Calculated properties

| compound | symmetry | case | functional | theoretical band-gap energy [eV] | observed |
|---|---|---|---|---|---|
| Y5InAl4 | P4/mmm | - | HSE06 hybrid DFT | 0.0 | - |
| fcc iridium (311) surface | Fm-3m | film 6.9 angstroms in thickness | HSE03 | 0.0 | bulk Ir (Fm-3m): band gap = 0 eV (a metal, no gap) |
| YSc4 (110) surface | I4/mmm | film 9.3 angstroms in thickness | HISS | 0.0 | - |
| BaPtPdAl2 (110) surface | Cmme | film 4.5 angstroms in thickness | HSE06 hybrid DFT | 0.0 | - |
| Zn2NI | Pnma | - | DFT-LDA | 1.7 | - |
| NbNiSi2 | P4/nmm | - | DFT (PBEsol) | 0.0 | - |
| Sn2PtS6 | R-3 | two-dimensional (2D) nanosheet, 2-layer | GW (G0W0 from PBE) | 3.1 | - |
| Sc4Au3In | R-3m | (11-20) surface, 12.0 Å film | HSE06 hybrid DFT | 0.0 | - |
| Ru2Rh3Pt4 (100) surface | C2/m | film 5.5 angstroms in thickness | DFT (PBEsol) | 0.0 | - |
| Mn2Fe5Co (11-20) surface | P-6m2 | film 4.9 angstroms in thickness | DFT (PBEsol) | 0.0 | - |
| CuIn6Bi | P4/mmm | - | DFT (PBEsol) | 0.0 | - |
| Rh5Ni4 | I4/mmm | (101) surface, 6.6 Å film | HSE06 hybrid DFT | 0.0 | - |
| Zr2CrZn (110) surface | P4/mmm | film 6.9 angstroms in thickness | DFT (PBEsol) | 0.0 | - |
| CaRh2Si2 (100) surface | I4/mmm | film 8.1 angstroms in thickness | HSE06 hybrid DFT | 0.0 | - |
| Pd4Te | Fdd2 | - | HSE06 hybrid DFT | 0.0 | - |
| YbFe2Ge2 | I4/mmm | - | HSE06 hybrid DFT | 0.0 | band gap = 0 eV (a metal, no gap) |